DFT results

According to DFT-PBEsol, Hf3Pt2FeAl3 in P-62m has a formation energy of -0.82 eV/atom. At the PET-OMat-S (machine-learned potential) level, AgCu2Sn4 in R-3m shows a shear modulus (Hill average) of 17.82 GPa, a Young's modulus (Hill average) of 48.65 GPa, an elastic constant C11 of 83.24 GPa, an elastic constant C12 of 54.23 GPa, an elastic constant C13 of 45.03 GPa and an elastic constant C33 of 85.33 GPa. According to SevenNet-0 (machine-learned potential), Ti5Co4Ag in P4/mmm has a lowest optical phonon at the zone centre (negative if imaginary) of 41.58 cm⁻¹. Experiment gives AgNCO (P21/m) at ambient pressure a volume of 14.89 Å³/atom (diffraction). According to HSE06+D3, AgNCO in P21/m (under an applied pressure of 4.5 GPa) has a volume of 13.1 Å³/atom. According to DFT (LDA), TiMo2SiN2 in P4mm has a density of states within about 0.2 eV of the Fermi level of 0.899 states/eV per atom. At the DFT-r2SCAN level, Co5Ag3 in Pmm2 shows a spin polarisation near the Fermi level of -63.17 % and a largest spin moment on one atom of 2.040 μB. According to r²SCAN+rVV10, C4H12Cl2CoN20 in P4nc (at 16 GPa) has a net magnetic moment of 0.03 μB/atom. At the DFT-PBEsol level, Ti2CoNiSi2 in R3m shows a volume of 14.3 Å³/atom. At the DFT-r2SCAN level, Ti5CoZn4 in P4/mmm shows a density of states within about 0.2 eV of the Fermi level of 0.631 states/eV per atom, a shear modulus (Hill average) of 29.85 GPa, a Young's modulus (Hill average) of 83.45 GPa, an elastic constant C11 of 171.0 GPa, an elastic constant C12 of 121.9 GPa and an elastic constant C13 of 121.4 GPa. According to DFT-r2SCAN, InSe in Pnnm (remark: doubtful: it relaxed to a cell whose proportions differ from the given one's by over 8%) has an onset of strong absorption (10 per μm) of 1.892 eV, a reflectance at 589 nm of 35.85 %, a refractive index at 589 nm of 3.859, an extinction coefficient at 589 nm of 0.673, a refractive index at 193 nm of 1.601 and an extinction coefficient at 193 nm of 2.071. At the DFT-PBEsol level, AuCu5 in Pmmn shows a formation energy of -0.01 eV/atom. According to PET-OMat-S (machine-learned potential), InGa2NAs2 in P3m1 has a shear modulus (Hill average) of 17.16 GPa, a Young's modulus (Hill average) of 47.16 GPa, an elastic constant C11 of 74.04 GPa, an elastic constant C12 of 59.51 GPa, an elastic constant C13 of 40.72 GPa and an elastic constant C33 of 143.5 GPa. According to DFT-HSE06, PtTi4Al5 in P4/m (+2.4% uniaxial strain along [001]) has a calculated band gap of 0.00 eV. As measured, CdS (F-43m) has a volume of 24.81 Å³/atom (diffraction). According to Stillinger-Weber (force field), CdS in R3m has a volume of 24.8 Å³/atom. According to BEEF-vdW, LaNi7O12 in Im-3 (at 6 GPa) has a net magnetic moment of 0.23 μB/atom. According to DFT-r2SCAN, Ca4Ag3Ge in R-3m (under uniaxial strain of -0.8% in the [11-20] direction) has a volume of 24.5 Å³/atom. At the DFT-PBEsol level, NbCo3Ge2 in P4/mmm shows a density of 9.317 g/cm³, a mean distance to the nearest neighbour of 2.459 Å, a lattice constant a of 2.822 Å, a lattice constant c of 9.288 Å and a mean distance from the Ge site to its 8 nearest neighbours of 2.437 Å. At the HSEsol level, MgMnRh2 in R-3m shows a volume of 14.0 Å³/atom. According to DD-PBE0, YIn3AlN5 in Imm2 (on the lattice of ScIn3AlN5) has a calculated band gap of 1.47 eV. According to DFT-PBEsol, SrYF5 in P4/mmm has a calculated band gap of 6.38 eV. At the DFT-r2SCAN level, Hf2Mn4Al3 in P-3m1 (spin polarization neglected) shows a volume of 13.9 Å³/atom. At the DFT-r2SCAN level, WRuCu in I4mm (lattice parameters set to NbRuCu values) shows a density of states within about 0.2 eV of the Fermi level of 0.629 states/eV per atom, a mean Fermi velocity of 2.622 10⁵ m/s, a spin polarisation near the Fermi level of 22.12 %, an elastic constant C11 of 205.2 GPa, an elastic constant C12 of 237.8 GPa and an elastic constant C13 of 153.2 GPa. According to r²SCAN-L, rock-salt UAs has a net magnetic moment of 1.38 μB/atom. At the r²SCAN+D3(BJ) level, SeS in P1 (under an applied pressure of 1.5 GPa) shows a volume of 23.6 Å³/atom. Experimentally, unstrained MgTe (β, wurtzite, P63mc) has a band gap of 3.49 eV (direct). At the DFT-HSE06 level, wurtzite MgTe in P63mc (+1.8% shear strain between [1-100] and [11-20]) shows a calculated band gap of 3.27 eV. At the DFT-PBEsol level, Ge4SSeTe2 in I-42m shows a formation energy of 0.14 eV/atom. At the DFT-r2SCAN level, Ag2GaBiGeO6 in C2 shows an onset of strong absorption (10 per μm) of 3.078 eV, a reflectance at 589 nm of 16.33 %, a refractive index at 589 nm of 2.356, an extinction coefficient at 589 nm of 0.000, a refractive index at 193 nm of 1.851 and an extinction coefficient at 193 nm of 1.322. At the DFT-PBEsol level, Pb2SnZnTe4 in P4/mmm (under an applied pressure of 6 GPa) shows a volume of 27.3 Å³/atom. Experiment gives C10H10Cl4N2Pt (C2/m) a volume of 11.74 Å³/atom (173 K, diffraction). According to rVV10, C10H10Cl4N2Pt in C2/m has a volume of 11.6 Å³/atom. According to DFT-PBEsol, LaMn2GeSi in I4mm (magnetic moments reversed on every other (100) plane) has a volume of 17.4 Å³/atom. According to DFT-HSE06, KLiCd3O4 in Cm has a density of 5.384 g/cm³, a mean distance to the nearest neighbour of 2.162 Å, a lattice constant a of 11.89 Å, a lattice constant b of 3.627 Å, a lattice constant c of 8.666 Å and a β of the conventional cell of 132.4 °. At the DFT-PBEsol level, Pb8Cd2SeS5Te4 in Cm shows a lattice constant a of 34.91 Å, a lattice constant b of 4.262 Å, a lattice constant c of 7.414 Å, a density of 7.944 g/cm³, a mean distance to the nearest neighbour of 2.943 Å and a β of the conventional cell of 93.98 °.